Simulation summary

At the vdW-DF2 level, ordered AlAs0.8Sb0.2 (space group I-4) (+1.5% uniaxial strain along [001]) shows a mean atomic volume of 26.4 Å³ per atom. Experimentally, unstrained BiTe (Fm-3m) has a volume of 33.85 Å³/atom (diffraction). At the PET-OMat-S (machine-learned potential) level, BiTe (space group Fm-3m) (+0.75% biaxial strain in the (001) plane) shows a mean atomic volume of 34.4 Å³ per atom. At the GGA-PBEsol level, copper germanium sulfide (space group Imm2) (+1.5% biaxial strain in the (100) plane) shows a mean atomic volume of 18.4 Å³ per atom. According to MEAM (force field), MnFe2 (space group Cmcm) has a mean atomic volume of 12.0 Å³ per atom. At the HSE12s level, MoVNb2 (space group P4/mmm) shows a mean atomic volume of 15.9 Å³ per atom. At the MACE-MPA-0 (machine-learned potential) level, Ti6Si2BC (space group C2/m) shows a mean atomic volume of 13.7 Å³ per atom. According to GGA-PBEsol, SnZn5Se4Te2 (space group Pmm2) has a mean atomic volume of 21.4 Å³ per atom. At the r²SCAN level, Zn7S3Se4 (space group Imm2) (-0.5% biaxial strain in the (001) plane) shows a mean atomic volume of 21.2 Å³ per atom. According to BEEF-vdW, Ga3PAs2 (space group C2/c) has a mean atomic volume of 19.5 Å³ per atom. At the r²SCAN level, CuNi2Sc3 (space group P-3m1) (-1.6% biaxial strain in the (0001) plane) shows a mean atomic volume of 15.7 Å³ per atom. According to rSCAN, Au2HfSSe2 (space group C2/m) has a mean atomic volume of 23.6 Å³ per atom. At the r²SCAN+rVV10 level, FeV2TeS5 (space group Cm) shows a mean atomic volume of 18.8 Å³ per atom.